crystal  symmetry  case  functional  remark  result  experimental value
PtInTl  #216  -  PBEsol  -  volume 22.7 Å³ per atom  -
Fe$_2$CoMn  #123  -  PBEsol  -  net moment 1.88 μB per atom  -
Co$_3$Cd$_3$Al$_7$  #194  -  PBE  -  net moment 0.06 μB per atom  -
WCr2B3  Cmcm  -  SevenNet-0 (machine-learned potential)  -  shear modulus (Hill average) 88.78 GPa; Young's modulus (Hill average) 243.5 GPa; energy relative to the Amm2 order -3.543 meV/atom  -
Sr$_2$TiMnO$_6$  #123  -  PBE+U  not the ground state  largest spin moment on one atom 2.923 μB  -
cubic K$_3$Bi  -  -  r²SCAN  -  volume 39.8 Å³ per atom  K3Bi (P63/mmc): volume = 45.17 Å³/atom (diffraction)
CsCl-type MnPt  -  -  PBEsol  not the ground state  net moment 2.19 μB per atom  -
Pt$_2$Hg$_2$O$_7$  #227  -  AM05  doubtful  density of states within about 0.4 eV of the Fermi level 0.504 states/eV per atom  -
ordered Sn$_{0.75}$Ge$_{0.25}$O  #12  -  rev-vdW-DF2  -  lattice constant a 5.394 Å; lattice constant b 5.382 Å; lattice constant c 18.95 Å; density 5.951 g/cm³; mean distance to the nearest neighbour 2.136 Å; β of the conventional cell 90.36 °  -
CsH2PO4  P21/m  -1.5% uniaxial strain along [001]  PBEsol  -  volume 14.4 Å³ per atom  unstrained CsH2PO4 (P21/m): volume = 14.67 Å³/atom (diffraction)
ordered MoS$_{1.5}$Se$_{0.5}$  -  sheet, +1% biaxial strain in its plane  Stillinger-Weber (force field)  -  energy relative to the unstrained cell 2.303 meV/atom; mean in-plane stress, positive in tension 1.236 N/m  -
SrYbMg4Bi4  C2/m  -  PBEsol  -  mean electron mass 0.03 electron masses  -
TaW  Cmmm  +3% uniaxial strain along [100]  PBEsol  without LO-TO splitting  top optical phonon 194 cm⁻¹  -
YScTa$_2$O$_8$  #5  +1.5% biaxial strain in the (001) plane  PBE  -  energy relative to the unstrained cell 3.163 meV/atom; mean in-plane stress, positive in tension 3.071 GPa  -
InAl$_2$NSb$_2$  #119  -  LDA  -  lowest optical phonon at the zone centre (negative if imaginary) 29.39 cm⁻¹  -
Na5LiS6  Amm2  -  PBEsol  -  energy of formation -0.85 eV per atom  -
LiRhAl$_2$  #225  -  optB86b-vdW  -  volume 13.6 Å³ per atom  volume = 13.35 Å³/atom (diffraction)
Sb2RuCoO6  P4mm  -  rev-vdW-DF2  -  net moment 0.33 μB per atom  -
LuAl$_3$O$_6$  #148  -  HSE06@PBE  -  calculated smallest direct gap 6.760 eV  -
rutile-type NiF$_2$  -  -  PBEsol  doubtful  shear modulus (Hill average) 27.07 GPa; Young's modulus (Hill average) 75.82 GPa; Poisson's ratio (Hill average) 0.400; longitudinal speed of sound in a polycrystal 5.759 km/s; transverse speed of sound in a polycrystal 2.349 km/s  shear modulus = 45.9 GPa (rutile, 300 K, Hill average from single-crystal elastic constants, ultrasonic pulse), Poisson's ratio = 0.331 (rutile, 300 K, Hill average from single-crystal elastic constants, ultrasonic pulse), longitudinal speed of sound = 6.147 km/s (rutile, 300 K, isotropic Hill average from single-crystal elastic constants, ultrasonic pulse), transverse speed of sound = 3.088 km/s (rutile, 300 K, isotropic Hill average from single-crystal elastic constants, ultrasonic pulse)
HfTaNb$_2$Si$_4$  #47  at 5 GPa  PBE  -  longest distance from Si to its first shell of neighbours 3.016 Å; change in volume -3.037 %  -
CdAlGaS$_4$  #82  -3% biaxial strain in the (110) plane  PBEsol  doubtful  shortest distance from Ga to its first shell of neighbours 2.285 Å; longest distance from Ga to its first shell of neighbours 2.301 Å  -
Ca2NiB2O6  P21/c  -  r²SCAN  -  net moment 0.18 μB per atom  -
WZrS$_4$  #82  -  MACE-MPA-0 (machine-learned potential)  -  bulk modulus 21 GPa  -
Sn$_3$PbSe$_2$Te$_2$  #139  -1.5% biaxial strain in the (001) plane  LDA  -  volume 27.5 Å³ per atom  -
SnGeIn$_2$Te$_5$  #160  on the lattice of SnGeBi2Te5  rSCAN  -  density of states within about 0.2 eV of the Fermi level 0.315 states/eV per atom  -
Zr$_3$N$_4$  #220  -  MACE-MPA-0 (machine-learned potential)  -  lowest optical phonon at the zone centre (negative if imaginary) 70.84 cm⁻¹  -
ordered Si$_{0.25}$Ge$_{0.75}$  #115  -2% biaxial strain in the (001) plane  PBEsol  -  strain normal to the (001) plane 1.523 %  -
Ni$_2$InSb  #123  -  PET-OMat-S (machine-learned potential)  -  lowest optical phonon at the zone centre (negative if imaginary) -41.47 cm⁻¹  -
HfGe$_2$SiO$_8$  #65  +2.4% uniaxial strain along [010]  PBE  -  hole mass (harmonic mean over directions) 1.870 m_e  -
BaSrZnAs$_2$  #156  -  PBEsol  -  calculated band gap 0.00 eV  -
Ti2Pt2GeSi  Pmn21  -  MACE-MPA-0 (machine-learned potential)  -  bulk modulus 192 GPa  -